DFT results

Task: estimate the DFT-HSE06 result for AgO2Pt [No. 10].
Answer: calculated least direct gap 1.93 eV

Task: estimate the the RPA on a second structure type (on r2SCAN's orbitals) result for BiCoZr [No. 216].
Answer: relative energy of the PbFCl-type form by the RPA 309 meV per atom and absolute RPA energy difference from the PbFCl-type form 309 meV per atom

Q: What does G0W0 from r2SCAN, with r2SCAN's spin-orbit correction give for beta-Ga2Se3 (light: 405, lifetime: 1, gap: G0W0, bands: semilocal)?
A: The calculated band gap in the cell is 2.39 eV.
In the lab, it shows a band gap of 1.98 eV (β, 300 K, electrical).

Q: What does DFT-r2SCAN give for GaNSr2 [No. 63]?
A: The bulk modulus is 40 GPa.

Task: estimate the DFT-r2SCAN result for a (111)-oriented Ni2Y4Zn3 surface [No. 65] (no spin).
Answer: work function 3.57 eV

Task: estimate the AFQMC on cohesion (against r2SCAN) result for BeN2Sn [No. 122].
Answer: correction by AFQMC to the cohesive energy 0.04 eV per atom

Q: What does DFT-r2SCAN give for Nb3P2 [No. 62]?
A: The net moment is 0.00 μB/atom.

Q: What does DFT-r2SCAN give for hexagonal GaMn3?
A: The bulk modulus is 85 GPa.

Task: estimate the OFR2 result for breithauptite (NiSb).
Answer: volume 16.9 Å³/atom
Experiment gives NiSb (P63/mmc) a volume of 17.22 Å³/atom (diffraction).

Q: What does r2SCAN+rVV10 give for a (110)-oriented S4SnSr2 surface [No. 40]?
A: The ionization energy is 6.52 eV.

Q: What does DFT-r2SCAN give for Co2Mn5 [No. 12]?
A: The shear modulus is 63 GPa and the Young's modulus is 159 GPa.

Q: What does AFQMC on cohesion (against r2SCAN+rVV10) give for Rb2SnI6 [Fm-3m]?
A: The correction by AFQMC to the cohesive energy is -0.01 eV per atom.

Q: What does DFT-r2SCAN give for LaAu [Pnma]?
A: The net moment is 0.00 μB/atom.

Task: estimate the DFT-r2SCAN result for a (111)-oriented Ge2K2O7Zr surface [No. 15].
Answer: surface energy 0.94 J/m2

Task: estimate the HSE06 fit to orders result for CuMnS2Tl [No. 119] (transition: Néel).
Answer: mean-field Néel temperature by the fit to orders in HSE06 491 K, Curie-Weiss temperature by the fit to orders in HSE06 -511 K, magnon bandwidth by the fit to orders in HSE06 52 meV and magnon speed by the fit to orders in HSE06 21.9 km/s

Task: estimate the DFT-r2SCAN result for Ti3Tl [No. 139].
Answer: calculated band gap 0.00 eV